{"compound": "hübnerite (manganese tungstate)", "method": "derived from a Pourbaix diagram (r²SCAN+U, with tabulated energies of ions and oxides)", "maximum Pourbaix decomposition energy per Mn atom at pH 0 from 1.23 to 1.8 V [eV]": 2.09}
{"compound": "MnNbO4", "space_group": "C2/m", "method": "derived from a Pourbaix diagram (r²SCAN+U, with tabulated energies of ions and oxides)", "maximum Pourbaix decomposition energy per Mn atom at pH 0 from 1.23 to 1.8 V [eV]": 1.55}